Calculated properties

1. CsPbF3 in No. 38: GGA-PBE formation energy -2.53 eV per atom
2. alpha-SnO in No. 129, nanosheet, 3 layers: r2SCAN+rVV10 electron affinity 3.85 eV [experimental value: SnO (P4/nmm): electron affinity 3.8 eV (printed film about 4 nm thick, UPS)]
3. tetragonal BaTiO3 in No. 99: SevenNet-l3i5 (machine-learned potential) volume 13.5 Å³ per atom [experimental value: volume 12.86 Å³/atom (diffraction)]
4. A-type La2O3: revPBE computed smallest direct gap 4.076 eV [experimental value: La2O3 (C-form, Ia-3): optical gap 5.6 eV (film, onset of strong absorption, UV absorption edge)]
5. Ti3Co2NiGeSi2 in Pm: MACE-MPA-0 (machine-learned potential) volume 13.3 Å³ per atom
6. MoWS4 in No. 187, neutral V_S (next to 3 W), under -1% of biaxial strain in the (0001) plane, 24-atom cell: PBE0 computed widest gap near the Fermi level 1.923 eV, computed gap between filled and empty levels 1.923 eV [experimental value: undoped MoWS4 (alloy, P63/mmc): band gap 1.4 eV (photoluminescence at ambient conditions)]
7. GaAl2As3 in No. 156, neutral Ga_Al (site 3 of 4), 36-atom cell, from the pure elements: PET-OMat-S (machine-learned potential) formation energy 0.31 eV
8. BiSbTe3 in No. 11, nanosheet, 1 layer: r2SCAN+D3(BJ) formation energy -0.14 eV per atom
9. wurtzite AlAs in P63mc, (11-20) surface, 10.1 Å film: GGA-PBE ionization potential 5.44 eV [experimental value: AlAs (F-43m): ionisation energy 6 eV]
10. vacancy-ordered double perovskite Cs2SnCl6 in No. 225, neutral V_Cs, 36-atom cell: GGA-PBE mean outward shift of the defect site's first shell of neighbours 0.071 Å, largest shift of a host atom 0.075 Å
11. NaBr in No. 166, neutral Na_i, under +1.5% of biaxial strain in the (111) plane, 32-atom cell, Br-rich: PET-OMat-S+D3(BJ) (machine-learned potential) formation energy 4.72 eV
12. WMoTe4 in No. 6: PBE+D3(BJ) formation energy -0.18 eV per atom